Computed values

| formula | space group | case | functional | remark | result | lab value |
|---|---|---|---|---|---|---|
| SiO2 | Ima2 | biaxially strained by +2.25% in the (100) plane | PBEsol | - | volume 18 Å3/atom | unstrained SiO2 (P3121): volume = 12.62 Å³/atom (diffraction) |
| CuIn intermetallic | R-3m | - | LDA | doubtful: it includes the strain energy of another functional's geometry | structural energy difference relative to the P4/mmm form 46.10 meV atom⁻¹ | - |
| Pt3Cd3Al2 | Pmm2 | - | PBE | - | volume 18 Å3/atom | - |
| WMoSSe3 | Cm | +3.6% shear strain between [010] and [100] | PBE | doubtful: the k-points may have missed a band edge, or a crossing of bands | theoretical energy band gap 0.8 eV | - |
| calcium zinc nitride Ca2ZnN2 | I4/mmm | biaxially strained by +0.8% in the (001) plane | PBEsol | - | volume 16 Å3/atom | unstrained Ca2ZnN2 (I4/mmm): volume = 16.26 Å³/atom (diffraction) |
| lead tin ruthenium oxide Pb3SnRu2O9 | P4/mmm | biaxially strained by +2% in the (100) plane | WC | - | magnetization M 0.2 μB/atom | - |
| ruthenium bromide RuBr3 | - | 2D sheet | PBE | - | maximum atom-resolved spin moment 0.773 Bohr magnetons | - |
| hexagonal Gd2O3 | P-3m1 | +2.4% uniaxial strain along [0001], other dimensions held | SevenNet-0+D3(BJ) (machine-learned potential) | - | E_strain 4.045 meV atom⁻¹; σ_uniaxial (tensile > 0) 3.814 GPa | - |
| strontium zirconium palladium silicide SrZrPd4Si4 | P4mm | - | rev-vdW-DF2 | doubtful: it includes the strain energy of another functional's geometry | E_form -0.7 eV/atom | - |
| Au2HgIn intermetallic | P-6m2 | pressurized to 0.5 GPa | PBE | - | theoretical energy band gap 0.0 eV | - |
| PbZnSeTe | R3m | - | PET-OMat-S (machine-learned potential) | - | elastic stiffness coefficient c11 8.59 GPa; elastic stiffness coefficient c12 62.51 GPa; elastic stiffness coefficient c13 0.72 GPa; elastic stiffness coefficient c33 17.87 GPa; elastic stiffness coefficient c44 -40.49 GPa | - |
| Sb2Te3 | - | sheet, +3% biaxial strain in its plane | PBE | doubtful | theoretical minimum direct band gap 0.941 eV | - |
| molybdenum germanide Mo5Ge3 | I4/mcm | - | PBE | - | density of states within about 0.4 eV of the Fermi energy 0.682 states/eV per atom | - |
| HgZn7SeTe7 | Pm | +1% axial strain in the [001] direction | PBE | - | electron effective mass m* 0.06 m_0 | - |
| Al4P2AsSb | Pmm2 | pressurized to 2 GPa | CHGNet 0.3.0+D3(BJ) (machine-learned potential) | - | lowest zone-centre optic mode frequency (negative when imaginary) 17.29 cm⁻¹ | - |
| TaPtS2Se2 | P-3m1 | +1% (0001) biaxial strain, out-of-plane dimension fixed | MS2 | - | density of states within about 0.2 eV of the Fermi energy 0.326 states/eV per atom | - |
| manganese cobalt aluminum silicide MnCoAlSi | F-43m | +1.5% uniaxial deformation along [111], cell otherwise fixed | PBE | - | lowest zone-centre optic mode frequency (negative when imaginary) 220.1 cm⁻¹ | - |
| ordered Na0.5Li1.5S | Fd-3m | - | HSE06@PBE | - | theoretical energy band gap 4.4 eV | - |
| ordered Ge0.2Si0.8C | I-4m2 | biaxially strained by +2.4% in the (001) plane | PBE | - | (001) out-of-plane strain -1.657 % | - |
| HfZr5Ti4Si6 | Amm2 | - | PBE | - | density of states within about 0.4 eV of the Fermi energy 0.598 states/eV per atom | - |
| PCl3 | P63 | - | rev-vdW-DF2 | - | lowest zone-centre optic mode frequency (negative when imaginary) 51.84 cm⁻¹ | - |
| ordered ZnS0.5Te0.5 | P-4m2 | - | PBEsol | - | Hill shear modulus 28.06 GPa; Young's modulus (Voigt–Reuss–Hill average) 73.16 GPa; elastic stiffness coefficient c11 109.1 GPa; elastic stiffness coefficient c12 28.79 GPa; elastic stiffness coefficient c13 49.73 GPa | - |
| rhenium boride Re3B | Cmcm | - | PBE | - | volume 13 Å3/atom | volume = 12.21 Å³/atom (diffraction) |
| tin sulfide SnS2 | - | 2D sheet, in-plane ε_xx = ε_yy = +3% | r2SCAN | - | mean nearest-neighbour (NN) spacing 2.606 Å; geometric thickness (center to center of the outermost atoms) 2.848 Å; shortest center-to-vertex distance in the Sn coordination polyhedron 2.606 Å; largest Sn–ligand distance in the first coordination shell 2.606 Å | - |
| chalcopyrite CuGaS2 | I-42d | - | PBE | - | electron effective mass m* 0.12 m_0 | electron mass = 0.13 m_e (phase-shift-difference) |
| MgGePBi | R3m | -0.8% uniaxial strain along [1-100] | PBE+D3(BJ) | - | Fermi-surface average of v_F 7.687 10⁵ m/s | - |
| Co2IrPd2Si5 | P4mm | - | r2SCAN | - | density of states within about 0.2 eV of the Fermi energy 0.519 states/eV per atom | - |
| In3Al3Sb3PAs2 | Cm | pressurized to 0.5 GPa | PBEsol | - | volume 28 Å3/atom | - |
| SrBi2O4 | - | sheet, +1.5% biaxial strain in its plane | HSE06@PBE | - | theoretical minimum direct band gap 4.242 eV | - |
| lead calcium titanium oxide PbCaTi2O6 | P4/mmm | - | LDA | - | density ρ 6.394 g/cm^3; mean nearest-neighbour (NN) spacing 2.071 Å; lattice parameter a 3.847 Å; c lattice constant 7.704 Å; mean Pb-site bond distance (CN = 12) 2.762 Å | - |
| MnPtGe | P63/mmc | - | PET-OMat-S (machine-learned potential) | - | E_form -0.3 eV/atom | - |
| Mg4SnGeSi2N8 | P1 | +1% axial strain in the [001] direction | MACE-MPA-0 (machine-learned potential) | - | volume 12 Å3/atom | - |